formula	symmetry	system	method	remark	net magnetization [μB per atom]	observed
Ir2Ni	P-3m1	-	DFT (r2SCAN)	-	0.2	-
TaRu3Co2	P-6m2	-	DFT (r2SCAN)	-	0.7	-
Mn2CoZn	P4mm	-	PBEsol+SOC	-	1.7	-
C38-type MnAlGe	-	+2% uniaxial deformation along [001]	r²SCAN-L	-	0.7	unstrained MnAlGe (Cu2Sb type, P4/nmm): saturation moment per atom 0.567 μB
ZrV2NbN4	P4/mmm	-	hybrid DFT (HSE06)	not the ground state	0.5	-
MnNi3Ga2	P-3m1	under biaxial strain of +0.75% in the (0001) plane	PBEsol+SOC	-	0.7	-
VZn3	P6_3/mmc	-	r²SCAN+D3(BJ)-ATM	-	0.3	-
YMn2Si2	Fmmm	-	DFT (PBEsol)	doubtful: it relaxed to a cell whose proportions differ from the given one's by over 8%	0.7	-
Mn2InGe	I4mm	-	WC	doubtful: the result may owe much to the strain of another method's geometry	1.5	-
BaCo2Sn2	I4/mmm	lattice parameters set to BaIr2Sn2 values	r²SCAN+rVV10	-	0.6	-
CoSiSO2	Pmc2_1	at a pressure of 4 GPa	DFT (r2SCAN)	-	0.2	-
Co2NiAl	P4/mmm	-1% uniaxial deformation along [110]	mBEEF	-	0.7	-
Ba2CaRuO6	I4/m	-	DFT-LDA	not the ground state	0.2	-
SrPdMnSiGe	C2	-	HISS	-	0.9	-
CoFe2Cu2	P2/m	-	r²SCAN+SOC	-	1.5	-
VCo	Pm-3m	-	DFT (PBEsol)	-	0.9	-
MnPd7	Fm-3m	-	DFT-LDA	not the ground state	0.7	-
TiFeNiAl	F-43m	under biaxial strain of +4.5% in the (001) plane	DFT (PBEsol)	-	0.0	-
L21 ScCo2Sn	-	at a pressure of 10 GPa	HISS	-	0.8	ScCo2Sn (Fm-3m) at ambient pressure: saturation moment per atom 0.255 μB (at 4.2 or 5 K)
TiTa2CN2	P3m1	lattice parameters set to TiW2CN2 values	DFT (r2SCAN)	-	0.1	-
L12 Ni3Fe	-	-	LAK	-	1.4	saturation moment per atom 1.183 μB (magnetic induction)
Sr2K2NiO2S2	I4/mmm	on the lattice of Sr2K2NiO2Se2	hybrid DFT (HSE06)	-	0.2	-
Zr2VAl3	R-3m	-	PBEsol+SOC	-	0.1	-
NiRh2	I4/mmm	lattice parameters set to IrRh2 values	DFT (PBEsol)	-	0.3	-
Ni3Ag	Pm-3m	-	rVV10	-	0.4	-
CoSr2I6	C2/m	-	DFT (PBEsol)	-	0.3	-
MnGe2SeTe2	P3m1	-	PBEsol+SOC	not the ground state	0.8	-
VSnS3Se	P3m1	-	rVV10	-	0.2	-
Sc3CoNi2	P4/mmm	-	DFT (PBEsol)	-	0.0	-
CuSeO3	P-1	at a pressure of 2 GPa	r²SCAN+D4	not the ground state	0.2	CuSeO3 (Pnma) at ambient pressure: saturation moment per atom 0.14 μB (powder, magnetometry)
α-O	C2/m	at 1.5 GPa	r²SCAN+SOC	-	1.0	-
ScZrCoZn	P4mm	-	optB86b-vdW	-	0.1	-